First-principles data

* CdIn2GeO6 in R3, neutral In vacancy (site 1 of 2), 40-atom cell: HSE (remark: doubtful) calculated largest energy gap near the Fermi level 1.780 eV
* Cr2Si2O7 in C2/m: GW (G0W0 from r2SCAN) (remark: not the ground state) calculated largest energy gap near the Fermi level 4.134 eV, calculated E_LUMO − E_HOMO 4.134 eV
* α-arsenic telluride in C2/m, vanadium replacing Te (site 3 of 3), 1 in 18: r2SCAN+D3(BJ) (remark: doubtful: the moment doesn't fit the electron count, so bands are partly filled on this k-mesh) calculated largest energy gap near the Fermi level 0.358 eV, calculated E_LUMO − E_HOMO 0.000 eV [lab value: undoped As2Te3 (monoclinic, C2/m): band gap 1.0 eV (0 K)]
* LuSBr in Pmmn: DD-r2SCANH calculated largest energy gap near the Fermi level 4.642 eV, calculated E_LUMO − E_HOMO 4.642 eV
* CoSb2O3Br2, S replacing O (site 2 of 2) in a sheet, 1 in 12: HSE (remark: not the ground state) calculated largest energy gap near the Fermi level 3.287 eV, calculated E_LUMO − E_HOMO 3.287 eV, net magnetic moment of the simulation cell (spin only) 12 μB, largest on-site spin moment 2.627 μB
* cubic perovskite strontium metasilicate, Ce replacing Sr, 1 in 8: PBEsol+SOC calculated largest energy gap near the Fermi level 2.780 eV, calculated E_LUMO − E_HOMO 0.000 eV
* Ag2GeS3 in Cmc2_1: HSE calculated largest energy gap near the Fermi level 1.703 eV, calculated E_LUMO − E_HOMO 1.703 eV [lab value: band gap 1.98 eV (optical absorption edge)]
* InGa3Se4, Si replacing Ga (site 1 of 3) in a sheet, 8.33% Si: r²SCAN calculated largest energy gap near the Fermi level 1.857 eV, calculated E_LUMO − E_HOMO 0.000 eV